First-principles data

When beta-YF3-type SmF3 is calculated with DFT (r2SCAN) (remark: 4f levels left out), the calculated band-gap energy is 8.72 eV.
When DyRhSi (Pnma) is calculated with DFT (r2SCAN) (remark: 4f levels left out), the calculated band-gap energy is 0.00 eV.
When the potassium yttrium sulfide KYS2 (R-3m) is calculated with evGW0, the calculated band-gap energy is 4.35 eV. In the lab, KYS2 (R-3m) shows a band gap of 4.01 eV (doped, band edge in photoluminescence excitation).
When Au1 B1 O3 (C2/c) is calculated with hybrid DFT (HSE06), the calculated band-gap energy is 2.61 eV.
When the cesium platinum iodide Cs2PtI4 (P4/mmm) is calculated with hybrid DFT (HSE06), the calculated band-gap energy is 2.42 eV.
When LiCaH3 (Pm-3m) is calculated with DFT (r2SCAN), the calculated band-gap energy is 1.82 eV.
We ran hybrid DFT (HSE06) on the lanthanum scandium oxide LaScO3 (Imma) and found that its calculated band-gap energy is 5.57 eV. Measurements on LaScO3 (Pnma) find a band gap of 6.0 eV (onset of optical conductivity).
We ran hybrid DFT (HSE06) on the yttrium copper telluride YCuTe2 (P3m1) and found that its calculated band-gap energy is 1.13 eV. As measured, YCuTe2 (low-temperature trigonal, P-3m1) has a band gap of 0.6 eV (ceramic).